Calculated properties

## CuScSn in P63mc, in the unit cell of CuTiSn
DFT-LDA results
calculated band gap: 0.0 eV

## Ba2BiTaO6 in R-3
mTASK results
calculated band gap: 3.5 eV
measured: Ba2BiTaO6 (R-3): band gap = 3.2 eV (film, 40 nm, optical absorption)

## SrBi2O6 in P-31m, (10-10) in-plane biaxial strain of +3%
DD-RSH-CAM+SOC results
calculated band gap: 4.1 eV
measured: unstrained SrBi2O6 (PbSb2O6 type, P-31m): band gap = 1.93 eV

## CsRb2InBr3Cl in Pm
hybrid DFT (HSE06) results
calculated band gap: 4.1 eV

## Ba3BrCl5 in Amm2
hybrid DFT (HSE06) results
calculated band gap: 5.7 eV

## WMo2Se2Te4 in P3m1, (0001) in-plane biaxial strain of +1%
hybrid DFT (HSE06) results
calculated band gap: 0.8 eV

## CaHfO3 (calcium hafnate) in Cmcm
r2SCAN+D3(BJ) results
calculated band gap: 3.6 eV

## Hf5TiS6 in P-62m, (0001) in-plane biaxial strain of +1%
r2SCAN-L results
calculated band gap: 0.0 eV